{"formula": "WMoSi4(110) slab", "sg": "No. 67", "case": "slab thickness = 7.9 Å", "xc": "PBE", "avg. NN distance rNN [Å]": 2.477, "film thickness (nucleus to nucleus) [Å]": 7.408, "minimum interatomic distance [Å]": 2.360}
{"formula": "Zn4SeS3", "sg": "No. 8", "xc": "PBEsol", "mass density [g/cm^3]": 4.528, "avg. NN distance rNN [Å]": 2.335, "unit-cell parameter a [Å]": 14.23, "b-axis length [Å]": 3.834, "c lattice constant [Å]": 6.638, "interaxial angle β in the conventional cell [deg]": 117.8}
{"formula": "MgO", "sg": "Fm-3m", "case": "Bi substituting for Mg, 6.25% Bi", "xc": "PBEsol", "remark": "doubtful: the moment doesn't fit the electron count, so bands are partly filled on this k-mesh", "total spin moment per cell [μ_B]": 0.593, "largest atomic spin magnetic moment [μ_B]": 0.130}
{"formula": "TiO2", "sg": "Pnma", "case": "(001) surface, 18.1 Å film", "xc": "WC", "conduction band minimum below the vacuum level [eV]": 3.87, "expt.": "TiO2 (rutile, P42/mnm): electron affinity 4 eV"}
{"formula": "Y2Zn17", "sg": "No. 166", "xc": "PBEsol", "average DOS within approximately ±0.4 eV of the Fermi level [states/eV per atom]": 0.239}
{"formula": "Mg2TiGeO6", "sg": "No. 146", "case": "neutral antisite Ti on the Ge sublattice (TiGe), 40-site supercell", "xc": "PBEsol", "avg. 1NN radial relaxation around the defect (+ outward, − inward) [Å]": 0.039, "maximum host-atom displacement Δr_max [Å]": 0.061}
{"formula": "Mo2WO9", "sg": "No. 65", "xc": "PBE0", "remark": "doubtful: it includes the strain energy of another functional's geometry", "formation energy referenced to the P6/mmm phases of WO3 and MoO3 [meV per atom]": 1.110}
{"formula": "NbWTe2Se2", "case": "sheet", "xc": "PBEsol", "unit-cell parameter a [Å]": 3.374, "b-axis length [Å]": 5.943, "avg. NN distance rNN [Å]": 2.604, "thickness between the outermost atoms [Å]": 3.870, "average distance from Se to its 3 nearest neighbors [Å]": 2.555, "average distance from Te to its 3 nearest neighbors [Å]": 2.761}
{"formula": "Co2Ni", "sg": "No. 164", "xc": "vdW-DF2", "remark": "doubtful: it includes the strain energy of another functional's geometry", "ΔEf [eV/atom]": 0.11}
{"formula": "Mg2SnSiN4", "sg": "I-4", "case": "neutral Si-on-Sn antisite, 32-atom cell, from the pure elements", "xc": "PBEsol", "E_form [eV]": -2.89}
{"formula": "Al4N3F3(100) slab", "sg": "No. 5", "case": "slab thickness = 12.2 Å", "xc": "PBEsol", "surface energy γ [J/m²]": 1.86}
{"formula": "Si3CGe2", "sg": "Imm2", "xc": "PBEsol", "atomic volume [Å³/atom]": 16.9}
{"formula": "Mg2Pb", "sg": "No. 225", "case": "substitutional Al on the Pb site (AlPb), doped with 25% aluminum", "xc": "PBE+D3", "average DOS within approximately ±0.4 eV of the Fermi level [states/eV per atom]": 0.270}
{"formula": "Sn2HfGe3Si2O16", "sg": "No. 25", "xc": "PBE", "effective mass of electrons [m0]": 0.27}
{"formula": "AlGaTeSe", "case": "freestanding sheet", "xc": "PBEsol", "E_mix (reference: Al2TeSe and Ga2TeSe sheets of the same type) [meV per atom]": -14.00}
{"formula": "InAlS2O", "sg": "C2", "xc": "HSE06", "calculated bandgap [eV]": 1.26}
{"formula": "SnGeO4(001) slab", "sg": "No. 14", "case": "slab thickness = 5.1 Å", "xc": "rigid-ion Morse (force field)", "surface energy γ [J/m²]": 1.89}
{"formula": "HfSnO4", "sg": "No. 216", "case": "neutral Hf vacancy defect (VHf), 24-site supercell", "xc": "PBE", "avg. 1NN radial relaxation around the defect (+ outward, − inward) [Å]": -0.130, "maximum host-atom displacement Δr_max [Å]": 0.130}
{"formula": "B11 TiAg", "sg": "P4/nmm", "case": "(100) surface, 8.6 Å film", "xc": "PBEsol", "surface energy γ [J/m²]": 1.85}
{"formula": "InGaSSe", "case": "freestanding sheet", "xc": "HSE06@PBE", "remark": "doubtful", "conduction band minimum below the vacuum level [eV]": 4.28}
{"formula": "In3AsSb2", "sg": "No. 8", "xc": "PBE", "unit-cell parameter a [Å]": 7.933, "b-axis length [Å]": 13.77, "c lattice constant [Å]": 4.598}
{"formula": "NbMo2ReS8", "sg": "No. 6", "case": "freestanding sheet, number of layers: 1", "xc": "rev-vdW-DF2", "conduction band minimum below the vacuum level [eV]": 4.49}
{"formula": "CdS", "sg": "P63/mmc", "case": "(11-20) surface, 11.5 Å film", "xc": "HSE06@PBE", "VBM depth below vacuum [eV]": 6.82, "expt.": "CdS (P63mc): ionisation energy 7.26 eV (photoemission)"}
{"formula": "Sb2SeTe2(010) slab", "sg": "No. 6", "case": "slab thickness = 14.7 Å", "xc": "rSCAN", "remark": "doubtful: it includes the strain energy of another functional's geometry", "surface energy γ [J/m²]": 0.31}
{"formula": "Ta4N5(001) slab", "sg": "No. 87", "case": "slab thickness = 8.5 Å", "xc": "PBEsol", "avg. NN distance rNN [Å]": 2.054, "film thickness (nucleus to nucleus) [Å]": 6.807, "minimum interatomic distance [Å]": 2.020}
{"formula": "Ta2O5(010) slab", "sg": "No. 59", "case": "slab thickness = 13.1 Å", "xc": "r2SCAN", "conduction band minimum below the vacuum level [eV]": 4.51, "expt.": "Ta2O5 (phase not stated): electron affinity 3.3 eV"}
{"formula": "Janus SnSSe", "case": "freestanding sheet, 4L", "xc": "HSE06", "remark": "doubtful", "VBM depth below vacuum [eV]": 5.98}
{"formula": "RuNiGeSi", "sg": "No. 4", "xc": "PBEsol", "B0 [GPa]": 203}
{"formula": "KGdOSe(11-20) slab", "sg": "No. 160", "case": "slab thickness = 3.8 Å", "xc": "PBE", "net spin moment [μB per atom]": 1.75}
{"formula": "TiTaNbC3(11-20) slab", "sg": "No. 156", "case": "slab thickness = 9.3 Å", "xc": "PBE", "average DOS within approximately ±0.2 eV of the Fermi level [states/eV per atom]": 0.364}
{"formula": "Ta4Cr3WN8", "sg": "No. 187", "xc": "MS2", "average DOS within approximately ±0.4 eV of the Fermi level [states/eV per atom]": 0.264, "spin polarization P close to the Fermi level [%]": 70.92, "largest atomic spin magnetic moment [μ_B]": 1.470}
{"formula": "WMoS2Te2", "sg": "No. 156", "case": "neutral W vacancy defect (VW), relative to the pure elements, supercell of 24 atoms", "xc": "PBE+D3(BJ)", "E_form [eV]": 3.45}